First-principles data

Pt₂Ga (space group P6₃/mmc, no. 194) / LDA / volume 14.6 Å3/atom [experiment: Pt2Ga (Pmma): volume = 14.67 Å³/atom (diffraction)]
vanadium(II) selenide (space group P6₃/mmc, no. 194), +2.4% biaxial strain in the (10-10) plane, other dimensions held / PBEsol (remark: not the ground state) / D(E) averaged from about 0.2 eV below to about 0.2 eV above EF 0.928 states/eV per atom / avg. Fermi velocity vF 2.275 10⁵ m/s / spin polarization around the Fermi energy 57.27 % / largest atomic spin magnetic moment 1.993 μB / E(ε) − E(0) 11.49 meV atom⁻¹ / avg. in-plane stress (+ = tension) 4.671 GPa
HgZn₅S₅Se (space group P3m1, no. 156) / r2SCAN / ΔEf -0.80 eV per atom
Zr₄HfAlN₆ (space group C2/m, no. 12), -1% biaxial strain in the (001) plane / r2SCAN+SOC / D(E) averaged from about 0.4 eV below to about 0.4 eV above EF 0.255 states/eV per atom
HfTiFe3Sb2 (space group P1) / r2SCAN / volume 15.4 Å3/atom
CuNb₁₃O₃₃ (space group C2/m, no. 12), +4.5% biaxial strain in the (100) plane / r2SCAN / volume 15.0 Å3/atom [experiment: unstrained CuNb13O33 (C2/m): volume = 14.04 Å³/atom (294 K, diffraction)]
In3NAsSb (space group Cm), Cm order with 67% unlike pairs / r2SCAN / ΔEf -0.02 eV per atom
aluminium diboride (space group P6/mmm, no. 191), +2% uniaxial strain along [1-100] / HSE06 / D(E) averaged from about 0.2 eV below to about 0.2 eV above EF 0.106 states/eV per atom / E(ε) − E(0) 6.155 meV atom⁻¹ / uniaxial stress σ (positive in tension) 11.72 GPa